DFT results

| Crystal | Space group | System | observed | Theory | Result |
|---|---|---|---|---|---|
| ordered Mg0.2Zn0.8S | R3m, No. 160 | (0001) plane strained biaxially by +1.5% | - | DFT (PBEsol) | lattice parameter along the a axis 3.880 Å; lattice constant c 46.61 Å; volumetric mass density 3.657 g/cc; avg. NN distance r_NN 2.337 Å; shortest S nearest-neighbour distance 2.324 Å; longest S bond length in the first coordination shell 2.454 Å |
| Pd3As (palladium arsenide) | I-4, No. 82 | (001) plane strained biaxially by -1% | unstrained Pd3As (I-4): a = 9.974, c = 4.822 Å (X-ray diffraction); unstrained Pd3As (Fe3P type, I-4): density 10.88 g/cm³ | r2SCAN meta-GGA | lattice parameter along the a axis 9.973 Å; lattice constant c 4.916 Å; volumetric mass density 10.71 g/cc; avg. NN distance r_NN 2.493 Å; shortest As nearest-neighbour distance 2.463 Å; longest As bond length in the first coordination shell 2.656 Å |